[HSEsol] Sc2ZrN2(11-20) slab [R-3m], 11.2 Å film: calculated energy band gap = 0.00 eV
[HSE06] Hf2SnGeO8 [I-4m2]: calculated energy band gap = 5.12 eV
[SCAN+rVV10] FePt8, (100)-oriented slab, about 8 Å thick ({110} on the underlying cubic axes): calculated energy band gap = 0.00 eV
[HSE12s] SiSbTe3 [R-3], nanosheet, 2 layers: calculated energy band gap = 1.23 eV [experimental value: bulk SiSbTe3 (R-3): band gap 0.6 eV (powder, optical absorption edge)]
[HSE06] Hf6GaP2 [P-62m]: calculated energy band gap = 0.00 eV
[OFR2] Ba2Ru2AsPF2 [Imma]: calculated energy band gap = 0.00 eV
[r2SCAN+D3(BJ)-ATM] CuGa2AsSe2(110) slab [Cmc2_1], 11.9 Å film: calculated energy band gap = 0.96 eV
[HISS] Ca3Y [P4/nmm]: calculated energy band gap = 0.00 eV
[HSE06+D3(BJ)] Nb2AgF12 [P-1], nanosheet, 2 layers: calculated energy band gap = 0.00 eV
[PBEsol] ScPtIn2 [Cmcm]: calculated energy band gap = 0.00 eV
[r2SCAN+rVV10] Mo3W5Cr [Imm2]: calculated energy band gap = 0.00 eV
[HSE06] BaZn2InSn [P4/nmm]: calculated energy band gap = 0.00 eV